Computed values

crystal; symmetry; case; method; remark; result; experimental value
C₄H₄TlI₃N₂; #2; ε = +1.5% along [010], all other strain components zero; HSE06+D3(BJ); -; "calculated direct band gap 2.998 eV; mh* (harmonic average over directions) 2.469 m_0"; -
Fr₃CuAg₂Bi₂; #12; -; PBEsol; -; lowest ω_opt(Γ) (< 0 if imaginary) -28.39 cm⁻¹; -
Rh₃IrAl₄; #123; P = 5 GPa; LAK; -; average DOS within approximately ±0.2 eV of the Fermi level 0.240 states/eV per atom; -
W2N3I3; Pm; -; HSE06; doubtful: it includes the strain energy of another functional's geometry; formation energy from the elements 0.05 eV per atom; -
Au₂ZnSiSe₄; #31; -; r²SCAN; -; cell volume per atom 24.4 Å^3/atom; -
Cs₂AgAuTe₂; #187; -; HSE12; -; electron effective mass m* 0.04 m_0; -
FeNiLi2; P4mm; -; PBEsol+DMFT; -; "highest long-lived on-site d-electron moment in the paramagnetic (PM) phase 2.009 μB; largest equal-time local magnetic moment of any d shell 2.459 μB"; -
Pb₄Zn₄Se₇Te; #156; -; HSE06; -; calculated bandgap 0.41 eV; -
Pt7Ni4; P-1; +2% biaxial strain in the (010) plane; OFR2; -; "average DOS within approximately ±0.4 eV of the Fermi level 1.368 states/eV per atom; spin polarization ratio near the Fermi energy -39.75 %; largest on-site spin moment 0.852 μB"; -
cubic double perovskite ScPb₂TaO₆; -; P = 12 GPa; PBEsol; -; calculated direct band gap 2.476 eV; -
HfZn; #129; -; PBEsol; -; "C13 92.34 GPa; C33 163.3 GPa; C44 78.04 GPa; isotropic Poisson ratio (VRH) 0.286; longitudinal acoustic velocity (polycrystalline average) 4.033 km s⁻¹; transverse elastic wave velocity in the polycrystal 2.209 km s⁻¹"; -
K₃Nb₂S₁₁; #15; -; PBEsol; -; cell volume per atom 25.8 Å^3/atom; volume 26.06 Å³/atom (diffraction)
AgF₂H; #166; +1% biaxial strain parallel to (0001); PBEsol; doubtful; mh* (harmonic average over directions) 4.753 m_0; -
indium(III) oxide (In₂O₃); #36; -1.5% biaxial strain parallel to (001); HSEsol; -; electron effective mass m* 0.31 m_0; unstrained In2O3 (Ia-3): electron mass 0.3 m_e (density-of-states)
cobalt distannide (CoSn₂); #140; uniaxial [001] strain of -1.5%; r²SCAN; -; "lattice parameter a 6.336 Å; lattice constant c 5.350 Å; density ρ 9.165 g/cm3; avg. NN distance rNN 2.701 Å; shortest bond length from Co to its first coordination sphere 2.675 Å; first-shell Co bond distance (max.) 2.714 Å"; unstrained CoSn2 (C16 (CuAl2 type), I4/mcm): a = 6.361, c = 5.452 Å (X-ray diffraction)
BaAs₃; #14; at the lattice parameters of BaP₃; rMS-RPBEl; -; "mh* (harmonic average over directions) 0.924 m_0; optical transition energy (median) 3.289 eV"; -
NbAu₄; #87; -; PBEsol; -; cell volume per atom 17.0 Å^3/atom; -
AgIn₂F₇; #166; uniaxial [0001] strain of -1.5%; HSE06; -; avg. transverse strain εT 0.359 %; -
Ti₃CoPd₂Ge₃; #38; -; r²SCAN; -; "lattice parameter a 3.729 Å; unit-cell parameter b 11.36 Å; lattice constant c 6.321 Å; density ρ 7.854 g/cm3; avg. NN distance rNN 2.476 Å; shortest bond length from Ti to its first coordination sphere 2.630 Å"; -
Pb3GeO; Pm-3m; -; HSE06; doubtful: it includes the strain energy of another functional's geometry; formation energy from the elements -0.10 eV per atom; -
Li2CaPbCl6; R3; -; HSE06+BSE; -; "electron–hole binding energy of the lowest direct excitonic state 0.847 eV; E_opt (first bright exciton) 4.474 eV; refractive index at λ = 589 nm from the Bethe–Salpeter equation 2.045"; -
Ba₂Ag₃Se₂S₂; #139; -; PBEsol; -; formation energy from the elements -0.95 eV per atom; -
ordered ZrGa₀.₇₅Al₀.₂₅; #25; -; PET-OMat-S (machine-learned potential); -; cell volume per atom 19.6 Å^3/atom; -
Hg₃Bi₂S₂Cl₈; #12; +0.8% biaxial strain parallel to (100); rev-vdW-DF2; doubtful; mh* (harmonic average over directions) 3.142 m_0; -
SnPtS₄; #115; -; MVS; -; electron effective mass m* 0.64 m_0; -
C₆H₂B₂Cl₂S₄; #2; -; rVV10; -; cell volume per atom 17.2 Å^3/atom; -
ordered Sn₀.₂₅Ge₀.₇₅S; #47; P = 1 GPa; LDA; -; cell volume per atom 19.4 Å^3/atom; -
MgAl₂Nb₆C₃; #8; ordering with Cm symmetry, 67% of pairs unlike; HSE06; -; average DOS within approximately ±0.4 eV of the Fermi level 0.307 states/eV per atom; -
RbVBr₆; #216; at the lattice parameters of CsVBr₆; r²SCAN; -; calculated bandgap 0.54 eV; -
MnTiVO₄; #8; -; r²SCAN; not the ground state; "average DOS within approximately ±0.2 eV of the Fermi level 0.354 states/eV per atom; spin polarization ratio near the Fermi energy 52.32 %; largest on-site spin moment 4.424 μB"; -
NbW; Amm2; -1.6% uniaxial strain along [001]; r²SCAN; -; "average DOS within approximately ±0.2 eV of the Fermi level 0.644 states/eV per atom; E_strain 2.137 meV/atom; axial stress under uniaxial loading (tensile positive) -2.811 GPa"; -
Si₂HCl₅; #14; P = 1 GPa; r2SCAN+D3(BJ)-ATM; -; cell volume per atom 23.8 Å^3/atom; -